First-principles data

With hybrid DFT (HSE06), we obtain for neutral antisite Sn on the Pb sublattice (Sn_{Pb}) (site 4 of 4) in triclinic ZnSnPb4Te6 [P1] (36-site supercell) a computed widest gap near the Fermi level of 0.546 eV and a computed gap between filled and empty levels of 0.546 eV.
With vdW-DF3-opt2, we obtain for rhombohedral TlBiF6 [R-3] a computed widest gap near the Fermi level of 2.433 eV and a computed gap between filled and empty levels of 2.433 eV.
Calculations on a neutral missing Pb atom (v_{Pb}) in orthorhombic ZrPbSc2O6 [Pmn2_1] (40-site supercell) with DD-r2SCANH+SOC yield a computed widest gap near the Fermi level of 2.804 eV and a computed gap between filled and empty levels of 2.021 eV.
Calculations on Ge substituting for In (site 3 of 3) in Cu4In3AlSe8 [P1] (1 in 6) with DFT (PBEsol) yield a computed widest gap near the Fermi level of 0.248 eV and a computed gap between filled and empty levels of 0.000 eV. In experiments on CuIn0.75Al0.25Se2 (alloy, I-42d), the band gap is 1.2 eV (film, optical transmission).
With r2SCAN+D3(BJ)-ATM, we obtain for a Zn dopant on a Cd site (Zn_{Cd}) (site 2 of 3) in monoclinic Cd3PCl3 [Pm] (substituted fraction x = 1/12) a computed widest gap near the Fermi level of 1.677 eV and a computed gap between filled and empty levels of 1.677 eV. As measured, undoped Cd3PCl3 (phase not stated) has an optical gap of 2.7 eV (UV-visible absorption).
With DFT (r2SCAN), we obtain for tetragonal Sr2H2BrI [P4mm] a computed widest gap near the Fermi level of 4.018 eV and a computed gap between filled and empty levels of 4.018 eV.
Calculations on a Hg dopant on a Ga site (Hg_{Ga}) in tetragonal zinc gallium selenide [P-42m] (substituted fraction x = 1/8) with hybrid DFT (HSE06) yield a computed widest gap near the Fermi level of 2.003 eV and a computed gap between filled and empty levels of 0.000 eV. Measurements on undoped ZnGa2Se4 (phase not stated) find a band gap of 2.2 eV (298 K, approximate; structure uncertain).
With hybrid DFT (HSE06), we obtain for an Ag dopant on a K site (Ag_{K}) in cubic RhKRb2F6 [Fm-3m] (substituted fraction x = 1/4) a computed widest gap near the Fermi level of 3.637 eV and a computed gap between filled and empty levels of 3.637 eV.
Calculations on a neutral Sn interstitial (Sn_{i}) in orthorhombic SnCa2Se4 [Cmmm] (28-site supercell) with DFT (LDA) yield a computed widest gap near the Fermi level of 0.503 eV and a computed gap between filled and empty levels of 0.000 eV.
With r2SCANh, we obtain for TiMoSTe3 [P3m1] (remark: doubtful) a computed widest gap near the Fermi level of 0.521 eV and a computed gap between filled and empty levels of 0.521 eV.
With hybrid DFT (HSE06), we obtain for monoclinic In3Cu4ScO8 [P2/m] a computed widest gap near the Fermi level of 1.996 eV and a computed gap between filled and empty levels of 1.996 eV.
Calculations on Fr3OI [P63/mmc] with hybrid DFT (HSE06) yield a computed widest gap near the Fermi level of 2.342 eV and a computed gap between filled and empty levels of 2.342 eV.
Calculations on Ga substituting for As (site 1 of 2) in monoclinic As2Se3 [P21/c] (1 in 16) with CAM-B3LYP yield a computed widest gap near the Fermi level of 4.831 eV and a computed gap between filled and empty levels of 4.831 eV. Experimentally, undoped As2Se3 (P21/c) has a band gap of 1.85 eV.
Calculations on a Se dopant on a P site (Se_{P}) (site 1 of 4) in monoclinic ordered GaP0.5As0.5 [Pm] (substituted fraction x = 1/8) with hybrid DFT (HSE06) yield a computed widest gap near the Fermi level of 1.408 eV and a computed gap between filled and empty levels of 0.000 eV. When undoped GaP0.5As0.5 (alloy, F-43m) is measured, the band gap is 2.0 eV (300 K).
With DFT (r2SCAN), we obtain for a neutral missing Sn atom (v_{Sn}) in kesterite-type CZTS (32-site supercell) a computed widest gap near the Fermi level of 0.558 eV and a computed gap between filled and empty levels of 0.000 eV.
With r2SCAN+rVV10, we obtain for a Hg dopant on a Zn site (Hg_{Zn}) (site 3 of 3) in trigonal Zn3Cd3S4Te2 [P3m1] (substituted fraction x = 1/12) a computed widest gap near the Fermi level of 0.584 eV and a computed gap between filled and empty levels of 0.584 eV.
Calculations on a Mn dopant on a Ta site (Mn_{Ta}) in M-yttrium tantalate (substituted fraction x = 1/4) with hybrid DFT (HSE06) yield a computed widest gap near the Fermi level of 2.846 eV, a computed gap between filled and empty levels of 2.846 eV, a net spin moment of the cell of 2 μB and a largest spin moment on one atom of 1.678 μB. When undoped YTaO4 (C2/c) is measured, the band gap is 5.0 eV (transmittance).
With hybrid DFT (HSE06), we obtain for a neutral missing S atom (v_{S}) (site 2 of 5) in monoclinic ordered Cd0.2Hg0.6Zn0.2S [Cm] (30-site supercell) a computed widest gap near the Fermi level of 1.332 eV and a computed gap between filled and empty levels of 1.332 eV.
Calculations on a Ba dopant on a Rb site (Ba_{Rb}) in monoclinic AgRbCsSb [P2_1/m] (substituted fraction x = 1/8) with optB88-vdW yield a computed widest gap near the Fermi level of 1.069 eV and a computed gap between filled and empty levels of 0.000 eV.
With evGW@r2SCAN, we obtain for orthorhombic ordered AuBr0.5I0.5 [Cmme] a computed widest gap near the Fermi level of 2.526 eV and a computed gap between filled and empty levels of 2.526 eV.
With hybrid DFT (HSE06), we obtain for a neutral missing Te atom (v_{Te}) (site 3 of 4) in orthorhombic Ga4InTe7 [Pmn2_1] (24-site supercell) (remark: doubtful: a hybrid seldom loses a moment, so this one has probably kept a false state from its start) a computed widest gap near the Fermi level of 0.578 eV, a computed gap between filled and empty levels of 0.532 eV, a net spin moment of the cell of 0.000 μB and a largest spin moment on one atom of 0.246 μB.
Calculations on trigonal ordered InSe0.875S0.125 [P3m1] with HSE06+D3(BJ) yield a computed widest gap near the Fermi level of 1.179 eV and a computed gap between filled and empty levels of 1.179 eV.
Calculations on monoclinic ordered In0.75Al0.25P0.75As0.25 [Cm] with hybrid DFT (HSE06) yield a computed widest gap near the Fermi level of 1.676 eV and a computed gap between filled and empty levels of 1.676 eV.
With hybrid DFT (HSE06), we obtain for a neutral P interstitial (P_{i}) in monoclinic Al2Ga3InP6 [C2] (36-site supercell) (remark: doubtful) a computed widest gap near the Fermi level of 0.673 eV.
Calculations on monoclinic ordered Mg0.5Zn0.5SnO2 [Pm] with r2SCAN+rVV10 yield a computed widest gap near the Fermi level of 1.853 eV and a computed gap between filled and empty levels of 1.853 eV.
Calculations on a Se dopant on a Sb site (Se_{Sb}) in trigonal ordered In0.5Al0.5As0.75Sb0.25 [P3m1] (substituted fraction x = 1/4) with hybrid DFT (HSE06) yield a computed widest gap near the Fermi level of 0.839 eV and a computed gap between filled and empty levels of 0.000 eV.
With sX-LDA, we obtain for monoclinic potassium niobate [Pm] a computed widest gap near the Fermi level of 3.245 eV and a computed gap between filled and empty levels of 3.245 eV.
Calculations on rhombohedral ordered Mg0.5Cd0.5S0.5Te0.5 [R3m] with hybrid DFT (HSE06) yield a computed widest gap near the Fermi level of 1.211 eV and a computed gap between filled and empty levels of 1.211 eV.
Calculations on Al5P2Sb3 [Imm2] with hybrid DFT (HSE06) yield a computed widest gap near the Fermi level of 1.034 eV and a computed gap between filled and empty levels of 1.034 eV.
Calculations on ferroelectric lithium niobate with hybrid DFT (HSE06) yield a computed widest gap near the Fermi level of 5.130 eV and a computed gap between filled and empty levels of 5.130 eV. Experiment gives it a band gap of 4.0 eV (approximate value).
With HISS, we obtain for a neutral missing Mg atom (v_{Mg}) in monoclinic ZrMg2O4 [C2/m] (42-site supercell) a computed widest gap near the Fermi level of 3.247 eV, a computed gap between filled and empty levels of 2.984 eV, a net spin moment of the cell of 2 μB and a largest spin moment on one atom of 0.746 μB.
With hybrid DFT (HSE06), we obtain for Bi substituting for W in WO3 [P-421m] (25% Bi) a computed widest gap near the Fermi level of 0.822 eV, a computed gap between filled and empty levels of 0.000 eV and a largest spin moment on one atom of 0.216 μB. In the lab, undoped WO3 (P21/c) shows a band gap of 2.6 eV (bulk).